According to DFT (PBE), B2 PdCu in Pm-3m ((110) biaxial strain, ε = +3%) has an average Fermi velocity of 3.887 10⁵ m/s and an E_strain of 16.07 meV atom⁻¹. According to DFT (PBEsol), antifluorite Na2Te (at 6 gigapascals) has a VRH Poisson's ratio of 0.381, a longitudinal sound speed in the polycrystalline material of 4.006 km/s, a transverse elastic wave velocity in the polycrystal of 1.756 km/s and a Debye temperature from elastic constants of 198.8 K. At the r²SCAN+D3(BJ) level, rock salt SrSe ([110] axis strained uniaxially by -1.6%) shows a V/N of 30.1 Å^3/atom. In experiments on unstrained SrSe (Fm-3m), the volume is 30.23 Å³/atom (diffraction). According to DFT (PBEsol), TaWMoN3 in P3m1 has a density of electronic states g(E) within roughly 0.2 eV on either side of the Fermi level of 0.448 states/eV per atom, a G_Hill of 185.8 GPa, a polycrystalline Young's modulus (Hill) of 478.8 GPa, an elastic stiffness coefficient c11 of 656.9 GPa, an elastic stiffness coefficient c12 of 186.4 GPa and an elastic stiffness coefficient c13 of 244.2 GPa. At the PET-MAD-S 1.6 (machine-learned potential) level, YGaN2 in P-4m2 (at 2.5 GPa) shows a V/N of 14.3 Å^3/atom. According to EAM (force field), TiAgAl2 in P4/mmm (remark: doubtful: it relaxed to a cell whose proportions differ from the given one's by over 8%) has a compression modulus of 83 GPa. According to MACE-MPA-0 (machine-learned potential), C15 TaV2 has a heat of formation of -0.13 eV per atom. According to SCAN, PbCl2-type BaI2 has a hole effective mass m_h* harmonically averaged over directions of 0.882 m_0. At the HSE06 hybrid DFT level, rock salt BaS ((110) in-plane biaxial strain of -2.4%, no out-of-plane cell relaxation) shows a calculated E_g (direct) of 3.078 eV. As measured, unstrained BaS (NaCl type, Fm-3m) has a smallest direct gap of 3.94 eV (single crystal, 2 K, direct gap at X point). At the BLYP level, rock salt HfB in Fm-3m shows a density of electronic states g(E) within roughly 0.2 eV on either side of the Fermi level of 0.579 states/eV per atom and an average Fermi velocity of 6.607 10⁵ m/s. At the WC level, TaWMo2 in Fm-3m shows a density of electronic states g(E) within roughly 0.2 eV on either side of the Fermi level of 0.458 states/eV per atom. According to DFT (PBEsol), Ca2Bi in I4/mmm has a heat of formation of -0.80 eV per atom. At the DFT (PBEsol) level, ordered CsI0.75Br0.25 in Im-3m shows a heat of formation of -1.74 eV per atom. According to DFT (PBEsol), AlZrCN in R3m has an elastic stiffness coefficient c33 of 448.5 GPa, an elastic stiffness coefficient c44 of 75.33 GPa, a VRH Poisson's ratio of 0.302, a longitudinal sound speed in the polycrystalline material of 8.083 km/s, a transverse elastic wave velocity in the polycrystal of 4.303 km/s and a Debye temperature from elastic constants of 646.9 K. At the DFT (PBEsol) level, rock-salt TiC in Fm-3m shows a compression modulus of 269 GPa. In experiments on it, the bulk modulus is 242 GPa (NaCl structure, from elastic constants). According to WC, LiScS2 in R-3m has a V/N of 17.3 Å^3/atom. At the CHGNet 0.3.0 (machine-learned potential) level, AuGa2 in Fm-3m (+2.4% uniaxial strain along [001], other dimensions held) shows an E_strain of 2.253 meV atom⁻¹ and a σ (uniaxial, tension positive) of 1.399 GPa. According to DFT-LDA, Mg2AgAuSb2 in P-4m2 has a density of electronic states g(E) within roughly 0.4 eV on either side of the Fermi level of 0.149 states/eV per atom and a mixing enthalpy with respect to F-43m MgAgSb and F-43m MgAuSb of 1.013 meV atom⁻¹. At the r2SCAN meta-GGA level, fcc Al ((111) in-plane biaxial strain of +1.6%, no out-of-plane cell relaxation) shows a density of electronic states g(E) within roughly 0.2 eV on either side of the Fermi level of 0.365 states/eV per atom, an average Fermi velocity of 15.28 10⁵ m/s, an isotropically averaged Drude plasma energy of 12.38 eV, an ab-plane unscreened plasma frequency of 12.43 eV, a Drude ħω_p (c-axis component) of 12.29 eV and a direction-averaged ρλ of 5.294 10⁻¹⁶ Ω m². Experiment gives unstrained Al (Fm-3m) a plasma energy of 12.5 eV (Drude fit to optical data), a plasma energy of 14.98 eV, a plasma energy of 14.76 eV (Drude parameter) and a product of resistivity and mean free path of 7.6 10⁻¹⁶ Ω m² (single crystal, by Fuchs' model, residual resistivity against thickness). At the HSE06@PBE level, SrGaGeH in P3m1 shows a calculated bandgap of 1.05 eV. At the Tersoff (force field) level, SiC7 in P-43m shows an enthalpy of mixing ΔH_mix with respect to pure Fd-3m silicon and Fd-3m carbon of 256.9 meV atom⁻¹. According to PET-MAD-S 1.6 (machine-learned potential), NaTl-type LiZn in Fd-3m has a heat of formation of -0.22 eV per atom. According to DFT (PBEsol), cubic BAs in F-43m ((111) biaxial strain, ε = -1.6%) has a V/N of 13.2 Å^3/atom. Experimentally, unstrained BAs (F-43m) has a volume of 13.63 Å³/atom (diffraction). At the DFT-LDA level, half-Heusler ScAuSn in F-43m (at 1.5 gigapascals) shows a V/N of 21.1 Å^3/atom. In experiments on ScAuSn (F-43m) at ambient pressure, the volume is 22.04 Å³/atom (diffraction).